Computed values

| formula | symmetry | case | expt. | method | remark | result |
|---|---|---|---|---|---|---|
| ordered ReS0.5Se1.5 | No. 164 | - | - | PBE+D3(BJ) | - | calculated energy gap 0.0 eV |
| Ga2AlSb3 | Cm | - | - | WC | - | mean atomic volume 29 Å3/atom |
| CoZnTe2 | R3m | -1.5% uniaxial strain along [1-100] | - | DFT-PBE | - | density of states within about 0.2 eV of the Fermi energy 0.490 states/eV per atom; mean Fermi speed 3.798 10⁵ m/s; spin polarisation of the electronic states near the Fermi level -6.57 %; maximum spin magnetic moment on a single atom 1.708 μB |
| Ag3In | No. 164 | +2.4% (0001) biaxial strain, out-of-plane dimension fixed | - | DFT-PBEsol | without LO-TO splitting | maximum zone-center phonon frequency (no LO-TO splitting) 156 cm^-1 |
| Cu6InBi | Pmm2 | - | - | SCAN | doubtful: it includes the strain energy of another functional's geometry | ΔHf 0.1 eV per atom |
| GeSb2Se4 | No. 119 | - | - | DFT-PBE | - | a-axis lattice constant 5.732 Å; lattice parameter c 11.33 Å; crystal density 5.639 g/cm³; mean nearest-neighbour (NN) spacing 2.835 Å |
| Ga5AlN6 | R3 | - | - | GFN1-xTB (tight binding) | - | VRH shear modulus G 52.01 GPa; isotropic Young's modulus in the Voigt–Reuss–Hill (VRH) scheme 132.5 GPa; second-order elastic constant C11 174.3 GPa; second-order elastic constant C12 64.73 GPa; second-order elastic constant C13 50.28 GPa; second-order elastic constant C33 199.0 GPa |
| ordered In0.5Ga0.5P0.5As0.5 | No. 1 | ordered P1 structure with 58% unlike-atom pairs | - | DFT-PBE | - | ΔHf -0.3 eV per atom |
| wurtzite GaSb | P63mc | - | GaSb (zincblende, F-43m): density 5610 kg/m³ (298 K) | DFT-PBE | - | crystal density 5.302 g/cm³; mean nearest-neighbour (NN) spacing 2.687 Å; a-axis lattice constant 4.380 Å; lattice parameter c 7.220 Å; Sb-site bond length averaged over the 4 nearest neighbours 2.691 Å |
| Pt3Se10Zr2 | No. 164 | - | - | vdW-DF-C09 | - | density of states within about 0.4 eV of the Fermi energy 0.196 states/eV per atom |
| tetragonal strontium tin oxide | No. 140 | external pressure of 2.5 GPa | SrSnO3 (Pnma) at ambient pressure: volume 13.13 Å³/atom (diffraction) | DFT-PBEsol | - | mean atomic volume 13 Å3/atom |
| H6LuO6Y | No. 174 | - | - | DFT-PBEsol | - | ΔHf -2.0 eV per atom |
| Si4Ti2VZr | No. 47 | - | - | DFT-PBE | - | ΔHf -0.4 eV per atom |
| GaP (gallium monophosphide) | No. 166 | - | GaP (F-43m): hole mass 0.5 m_e (298 K) | DFT-PBEsol | - | directionally averaged hole effective mass (harmonic mean) 0.210 m_e |
| SnMoS3Se | P3m1 | - | - | rVV10 | - | mean atomic volume 22 Å3/atom |
| CaGa4O7 | No. 15 | -2% (001) biaxial strain | - | PET-OMAD-S+D3(BJ) (machine-learned potential) | - | strain energy per atom 6.301 meV per atom; avg. in-plane stress (+ = tension) -3.874 GPa |